DFT results

At the revPBE level, a sheet of BiSbSTe2 (+1% biaxial strain in its plane) shows a strain energy of 1.659 meV/atom and a mean in-plane stress (σxx + σyy)/2 (negative in compression) of 0.755 N/m.
At the LDA level, Ge₂Si in #164 shows a calculated Eg^dir of 0.376 eV.
At the LAK level, BaZnNF in P4/nmm shows a heat of formation of -1.73 eV per atom.
According to PBEsol, yttrium scandium indium nitride (YSc₂In₂N₅) in #166 has a cell parameter a of 3.293 angstrom, a lattice parameter c of 39.29 angstrom, a mass density of 6.460 g/cc, an average nearest-neighbor distance ⟨dNN⟩ of 2.296 angstrom, a shortest N–X distance (X in the first shell) of 2.254 angstrom and a longest N–neighbour distance in the first coordination sphere of 2.345 angstrom.
At the LAK level, LaAgOS in #156 (+6.75% shear deformation between [11̄00] and [0001]) shows a calculated energy gap of 0.34 eV.
Measurements on unstrained NaBr (Fm-3m) find a volume of 26.65 Å³/atom (305 K, diffraction). At the PBE level, rock-salt NaBr in #225 (+3% uniaxial deformation along [001]) shows a volume of 27.8 Å³ per atom.
According to PBE+D3(BJ), GaBNP in #187 (under biaxial strain of +0.5% in the (0001) plane) has a harmonic mean of the directional hole effective masses of 0.248 m₀, a strain energy of 1.270 meV/atom and an average of the two in-plane principal stresses (tension taken as positive) of 2.673 GPa.
According to PBE+U, Sr₂Ni₂GeO₇ in #4 has a heat of formation of -2.06 eV per atom.
According to PBEsol, lanthanum palladium copper antimonide (La₂PdCuSb₄) in #115 (biaxially strained by +3% in the (001) plane, cell otherwise fixed) has a N(E) within ~0.2 eV of EF of 0.412 states/eV per atom, a strain energy of 21.08 meV/atom and an average of the two in-plane principal stresses (tension taken as positive) of 4.378 GPa.
At the PBE level, lithium bismuth oxide (Li₅BiO) in #216 shows a volume of 17.8 Å³ per atom.
At the PBE level, PrMnO2S in P4/mmm shows a magnetization M of 1.18 Bohr magnetons per atom.
At the r²SCAN level, cadmium mercury zinc selenide (Cd₃HgZnSe₅) in #8 (ordering with Cm symmetry, 67% of pairs unlike) shows a heat of formation of -0.67 eV per atom.
According to PBE+D3(BJ), beryllium fluoride (BeF₂) in #72 (remark: without LO-TO splitting) has a highest Γ-point phonon frequency of 1059 cm-1.
At the r²SCAN level, Mg8SnSiGe2 in I4/mmm shows a heat of formation of -0.28 eV per atom.
At the SevenNet-0 (machine-learned potential) level, Hf₃GeO₈ in #47 shows a heat of formation of -3.04 eV per atom.
According to PBEsol, Hf₂TiN₂O in #139 (under an applied pressure of 16 GPa) has a cell parameter a of 3.081 angstrom, a lattice parameter c of 12.94 angstrom, a mass density of 12.13 g/cc, an average nearest-neighbor distance ⟨dNN⟩ of 2.134 angstrom, a shortest N–X distance (X in the first shell) of 2.120 angstrom and a longest N–neighbour distance in the first coordination sphere of 2.200 angstrom.
According to PBE, ordered Hf₀.₂Zr₀.₈Se₂ in #166 has a heat of formation of -1.01 eV per atom.
According to TPSS, indium aluminum zinc oxide (InAlZnO₄) in #160 (remark: doubtful: it includes the strain energy of another functional's geometry) has a heat of formation of -2.08 eV per atom.
At the PBEsol level, Fe2CoPt2Ni3 in Pmm2 shows a magnetization M of 1.31 Bohr magnetons per atom.
When Ag2CO3 (P21/m) is measured, the optical gap is 2.36 eV (from a Tauc plot for an indirect gap, at an unstated temperature, by diffuse reflectance, on a powder). At the r2SCAN+D3(BJ) level, Ag₂CO₃ in #15 shows a calculated energy gap of 1.76 eV.
According to PET-OMat-S+D3(BJ) (machine-learned potential), Bi3Sb5 in R3m has an elastic modulus C44 of 24.31 GPa, a ν_VRH of 0.284, a polycrystalline longitudinal sound velocity of 2.839 km/s, a polycrystalline shear wave velocity of 1.561 km/s and a θD from elastic constants of 162.9 K.
At the HSE06 level, a nanosheet of Sc₂Ge₂Se₅ (isotropic in-plane strain of +1%) shows an electron affinity (EA) of 4.72 eV.
At the GFN1-xTB (tight binding) level, ordered Zr₀.₂₅Ti₀.₇₅O₂ in #115 (under biaxial strain of -1.2% in the (110) plane) shows a me* of 1.15 m₀.
As measured, Al0.75Ga0.25N (alloy, P63mc) has a band gap of 5.2 eV (film, doped, 295 K, photoluminescence). According to PBEsol, ordered Al₀.₇₅Ga₀.₂₅N in #156 has a calculated Eg^dir of 3.115 eV.
According to r²SCAN, ordered NiP₀.₅As₀.₅ in #187 (under biaxial strain of +1% in the (0001) plane) has a N(E) within ~0.2 eV of EF of 0.438 states/eV per atom.
According to r²SCAN, the Zr-Ag-Cu compound Zr₄AgCu in #12 (under biaxial strain of +0.75% in the (010) plane) has a volume of 20.5 Å³ per atom.
At the PET-OMAD-S (machine-learned potential) level, PbZnSeTe in #160 (remark: without LO-TO splitting) shows a highest Γ-point phonon frequency of 168 cm-1.
At the PBE+D3(BJ) level, ordered Mg₀.₅Zn₀.₅O in #51 (under biaxial strain of +2% in the (100) plane) shows a volume of 11.6 Å³ per atom.
At the PBEsol level, Hf2ZrTiO8 in I-4 shows a volume of 10.8 Å³ per atom.
At the PBEsol level, a nanosheet of BiSbTe₃ shows an electron affinity (EA) of 4.38 eV.
According to GFN1-xTB (tight binding), wurtzite GaN in #186 (+1.5% shear deformation between [11̄00] and [0001]) has a lowest zone-center optical phonon frequency (negative if imaginary) of 97.03 cm-1.
According to PBE+U, cesium cobalt tin oxide (CsCoSn₃O₈) in #8 has a volume of 14.1 Å³ per atom.